Simulation summary

triclinic ScGaGeSiO$_7$ (P1), -3% biaxial strain in (001), no Poisson relaxation by r²SCAN → low-frequency dielectric constant 10.4
B1 LiCl, under biaxial strain of +2% in the (001) plane by GGA-PBEsol → low-frequency dielectric constant 14.3 [measured: unstrained LiCl (NaCl type, Fm-3m): static permittivity = 11.05]
monoclinic CuSbCl$_4$ (P2/m) by DFT-LDA (remark: doubtful) → low-frequency dielectric constant 32.0
rhombohedral KYS$_2$ (R-3m) by r²SCAN → low-frequency dielectric constant 10.9
γ-P$_3$N$_5$, -2.4% strain applied along the [001] axis by GGA-PBEsol → low-frequency dielectric constant 10.5 [measured: P3N5 (amorphous): static permittivity = 4.4 (film, 298 K, plasma-deposited, independent of frequency)]
tetragonal Zr$_2$N$_2$O (I4/mmm) by GGA-PBEsol → low-frequency dielectric constant 14.8
α-cristobalite GeO$_2$ (P4$_1$2$_1$2) by GGA-PBE → low-frequency dielectric constant 5.7 [measured: GeO2 (P42/mnm): static permittivity = 14.5 (single crystal, in the basal plane, infrared reflectance)]
tetragonal ScGaAl$_2$N$_4$ (P-42m), under 10 GPa pressure by GGA-PBEsol → low-frequency dielectric constant 9.9
wurtzite AlAs by GGA-PBE → low-frequency dielectric constant 11.5 [measured: AlAs (zincblende, F-43m): static permittivity = 10 (low frequency)]
rhombohedral CsLuS$_2$ (R-3m) by GGA-PBE → low-frequency dielectric constant 13.4
orthorhombic HfSi$_3$O$_8$ (C222) by GGA-PBEsol → low-frequency dielectric constant 13.6
alpha-quartz-type BeF$_2$ by GGA-PBEsol → low-frequency dielectric constant 3.5